Calculated properties

L12 GeMn$_{3}$ (double counting: fixed, kelvin: 600) was studied in r2SCAN+DMFT at 600 K with a fixed double counting, where its proportion of states on the magnetic ions at the poorer edge of the DMFT band gap, defined as 0 if the gap is absent or set by a broad band equals 0.00 %.
Within r²SCAN, As$_{7}$Cu$_{9}$La$_{2}$Mn$_{3}$ (#174) is found to have an atomic volume of 17 A^3/atom. In experiments on it, the volume is 16.37 Å³/atom (173 K, diffraction).
RbCdGeAs2 (P-1) was studied in r2SCAN+rVV10, where its shear modulus G equals 18 GPa and its elastic modulus (E) equals 46 GPa.
the HfMoP(11$\bar{2}$1) surface (#189) was studied in r²SCAN, where its surface energy per unit area equals 2.3 J/m2.
Within r²SCAN, Fe$_{13}$Ge$_{2}$ (#2) is found to have a bulk modulus B$_{0}$ of 160 GPa.
Within r²SCAN, CaKO$_{9}$P$_{3}$ (#188) is found to have a mass density of 2.50 g/cm3, a decomposition energy ΔE$_{d}$ (compound minus competing phases) of 1 meV per atom and a crystal binding energy relative to isolated atoms of 5.39 eV/atom.
Within r²SCAN, the (001) surface of BaGaH5 (Pmn21) is found to have a VBM depth below vacuum of 6.4 eV.
Within r²SCAN, the KSbZn(0001) surface (#187) is found to have a VBM depth below vacuum of 1.4 eV.
The (011) surface of Na2Mo2O7 (Cmce) was studied in r²SCAN, where its surface energy per unit area equals 0.5 J/m2.
Cu3AlS4 (I-42m) was studied in the RPA on the bulk modulus (on r2SCAN's orbitals), where its bulk modulus in the random-phase approximation equals 82.2 GPa.
MnP-type iron(III) phosphide (#62) was studied in r²SCAN, where its net magnetic moment μ equals 0.0 μB/atom.
Within r2SCAN+rVV10, Ba$_{2}$S$_{4}$Ti (#62) is found to have a formation energy from the elements of -2.1 eV/atom.